rhombohedral magnesium tin nitride (space group R3m), biaxial ε$_{∥}$ = +1%, (11$\bar{2}$0) plane
functional: DFT (PBEsol)
lattice parameter a: 3.425 Å
lattice constant c: 16.98 Å
density: 4.979 g/cm^3
mean distance to the closest neighbouring atom: 2.052 Å
shortest Mg–neighbor distance in the first coordination shell: 2.070 Å
largest Mg–ligand distance in the first coordination shell: 2.166 Å

trigonal Ga$_{4}$SSe$_{2}$Te (space group P3m1), P3m1 chemical order, 12% hetero-pairs
functional: SevenNet-0+D3(BJ) (machine-learned potential)
ΔE$_{f}$: -0.5 eV per atom

cubic mercury(II) telluride (space group Fm$\bar{3}$m), fixed PbTe cell
functional: DFT (PBEsol)
mean distance to the closest neighbouring atom: 3.223 Å
mean distance d$_{avg}$ of the 6 nearest atoms from the Hg site: 3.223 Å

B2NP (space group Cm), +0.75% biaxial strain in the (001) plane
functional: MACE-MPA-0 (machine-learned potential)
elastic strain energy: 0.968 meV/atom
average in-plane stress (tensile positive): 2.301 GPa

hexagonal GeIrPd (space group P6$_{3}$/mmc)
functional: DFT (PBEsol)
ΔE$_{f}$: -0.1 eV per atom

MoSe$_{4}$W, isolated sheet, ε$_{biax}$ = +2% in plane
functional: DFT (r2SCAN)
m$_{e}$*: 0.37 m0

orthorhombic Ga$_{2}$MnTi (space group Cmmm)
functional: SevenNet-l3i5 (machine-learned potential)
remark: without LO-TO splitting
highest optical phonon frequency at Γ: 274 1/cm

MoS$_{4}$W, isolated sheet
functional: RPBE
E$_{vac}$ − E$_{VBM}$: 5.6 eV

hexagonal HgS$_{2}$Sn (space group P$\bar{6}$m2)
functional: B3LYP
theoretical band gap E$_{g}$: 1.1 eV

ZrWSi2 (space group Pmmm)
functional: DFT (PBE)
DOS within ~0.2 eV of E$_{F}$: 0.564 states/eV per atom
mean Fermi speed: 5.353 10⁵ m/s

hexagonal CaO$_{2}$Pb (space group P$\bar{6}$m2)
functional: DFT (PBE)
harmonic mean of the directional hole effective masses: 0.757 m0
Hill shear modulus: 30.12 GPa
modulus of elasticity (Hill average): 81.21 GPa
second-order elastic constant C$_{11}$: 122.2 GPa
second-order elastic constant C$_{12}$: 82.20 GPa

monoclinic Br$_{2}$Cl$_{2}$CoMn (space group C2/m)
functional: DFT (LDA)
remark: not the ground state
maximum site-projected spin moment: 4.196 μ_B

orthorhombic lead(II) zirconate (space group Amm2), biaxial ε$_{∥}$ = -1.6%, (001) plane
functional: DFT (PBEsol)
volume: 14 Å³ per atom
expt.: unstrained PbZrO3 (Amm2): volume = 14.36 Å³/atom (diffraction)

tetragonal Ge$_{5}$Si$_{3}$Sn$_{2}$ (space group I$\bar{4}$m2)
functional: MACE-MPA-0 (machine-learned potential)
Hill shear modulus: 28.07 GPa
modulus of elasticity (Hill average): 73.40 GPa
second-order elastic constant C$_{11}$: 106.6 GPa
second-order elastic constant C$_{12}$: 34.69 GPa
second-order elastic constant C$_{13}$: 50.06 GPa
second-order elastic constant C$_{33}$: 88.91 GPa

hexagonal silicon(IV) oxide (space group P6$_{2}$22), biaxial ε$_{∥}$ = +2.4%, (10$\bar{1}$0) plane
functional: DFT (PBEsol)
theoretical lowest direct band-gap energy E$_{dir}$: 5.488 eV
expt.: unstrained SiO2 (P42/mnm): optical gap = 8.75 eV (single crystal, 290 K, optical absorption threshold)

rhombohedral CoRu$_{4}$ (space group R$\bar{3}$m)
functional: PET-OMat-S (machine-learned potential)
Hill shear modulus: 150.0 GPa
modulus of elasticity (Hill average): 376.3 GPa
second-order elastic constant C$_{11}$: 496.6 GPa
second-order elastic constant C$_{12}$: 159.1 GPa
second-order elastic constant C$_{13}$: 114.8 GPa
second-order elastic constant C$_{33}$: 523.2 GPa